Within r²SCAN+U, CuAlO2 [I-4m2] is found to have a magnetic moment of 0.00 μB per atom.
The (10-12) surface of RbYTe2 [P63/mmc] was studied in r2SCAN meta-GGA, where its surface energy equals 0.39 J/m².
The (001) surface of Nb2Tc2C3 [C2/m] was studied in DFT (PBEsol), where its surface energy equals 2.19 J/m².
Within r²SCAN+rVV10, TiNb2 [P21/m] is found to have a bulk modulus of 154 GPa.
pyrope (Mg3Al2Si3O12) was studied in HSE06 hybrid DFT, where its computed band gap equals 7.06 eV. Experimentally, it has a band gap of 8.7 eV (pyrope, 300 K, normal-incidence specular reflectance).
Within r2SCAN meta-GGA, AlTi3Mo2N3 [P4/mmm] is found to have a shear modulus of 131 GPa and a Young's modulus of 333 GPa.
The (012) surface of SOF2 [P21/c] was studied in r²SCAN+rVV10, where its surface energy equals 0.17 J/m².
Sr4Dy2NiAl2O11 [C2/m] was studied in r²SCAN, Reuss's bound at 300 K, where its Reuss bulk modulus at 300 K by r2SCAN equals 136.3 GPa.
CsYO2 [P63/mmc] was studied in r²SCAN0, where its computed least direct gap equals 5.56 eV, its density equals 5.78 g/cm³ and its energy above competing phases equals -47 meV/atom.
Within r2SCAN meta-GGA, Tl2CdGeTe4 [I-42m] is found to have a formation energy of -0.34 eV per atom.
Within phonons at Γ and the response to a field (r²SCAN), ZnGaON [Pmc21] is found to have a static permittivity, as AMSET was given it of 10.4 and a polar phonon's effective energy of 70 meV.
body-centered cubic molybdenum was studied in r2SCAN meta-GGA, where its magnetic moment equals 0.00 μB per atom.
Ca2YTe3 [P4/nmm] was studied in r²SCAN+rVV10, where its shear modulus equals 29 GPa and its Young's modulus equals 74 GPa.
lead [P63/mmc] was studied in r2SCAN meta-GGA, where its computed band gap equals 0.00 eV. In experiments on Pb (Fm-3m), the band gap is 0 eV (a metal, no gap).
Ra5ThAu2Hg2 [P4/mmm] was studied in DFT (PBEsol), where its bulk modulus equals 25 GPa.
Within r2SCAN meta-GGA, ζ-Ta4C3 [R-3m] is found to have a magnetic moment of 0.00 μB per atom.